First-principles data

cubic ZrPtGe (F-43m, No. 216) by LDA+SOC => calculated smallest direct gap 1.367 eV
MnFe3Ge8 (C222), +2% uniaxial strain along [010] by DFT (LDA) => volume 13.6 Å³ per atom
rhombohedral PtNiSi4 (R-3m, No. 166), under an applied pressure of 2 GPa by LAK => density of states within about 0.2 eV of the Fermi level 0.296 states/eV per atom
tetragonal CsLiCdF4 (P4/mmm, No. 123), with the lattice vectors of CsLiZnF4 by DFT-r2SCAN => calculated band gap 3.82 eV
HgMn (P4/mmm), on the lattice of PtMn by BLYP => density of states within about 0.4 eV of the Fermi level 0.786 states/eV per atom, largest spin moment on one atom 3.181 μB [observed: unstrained HgMn (Pm-3m): ordered moment 3.7 μB (powder, for Mn, neutron diffraction)]
trigonal Sn2S2SeTe (P3m1, No. 156), uniaxial [0001] strain of -0.5% by DFT (LDA) => calculated band gap 0.00 eV
Zn2SeTe (P3m1), +1% biaxial strain in the (10-10) plane by Stillinger-Weber (force field) => energy relative to the unstrained cell 1.962 meV/atom, mean in-plane stress, positive in tension 1.210 GPa
BaSrZr2O6 (Fm-3m), at 4 GPa by DFT-PBEsol => mean electron effective mass 0.48 electron masses
tetragonal CoGa3 (P42/mnm, No. 136) by TPSS => density of states within about 0.4 eV of the Fermi level 0.374 states/eV per atom
orthorhombic SrGd2Ta2O9 (Cmc21, No. 36) by PBE+U => net magnetic moment 0.00 μB per atom
rhombohedral Hf3Ti4N7 (R-3m, No. 166), (0001) in-plane biaxial strain of -0.8% by PET-MAD-S 1.6 (machine-learned potential) => energy relative to the unstrained cell 1.681 meV/atom, mean in-plane stress, positive in tension -3.242 GPa
CeCuSn (P63mc), on the lattice of CeAgSn by DFT-r2SCAN => net magnetic moment 0.34 μB per atom [observed: unstrained CeCuSn (P63mc): saturation moment per atom 0.3333 μB (in a saturating field, 5 K, VSM magnetisation at 80 kOe)]
cubic CoNi3Cu8 (Pm-3m, No. 221) by DFT-PBEsol => net magnetic moment 0.10 μB per atom
2H-Si0.5Ge0.5 by DFT-PBE (remark: doubtful) => mean electron effective mass 0.13 electron masses
HoCrTeO6 (P-31c) by PBE+U => volume 12.6 Å³ per atom
rock-salt hafnium mononitride (Fm-3m, No. 225) by DFT-PBEsol => bulk modulus 286 GPa [observed: bulk modulus 260 GPa]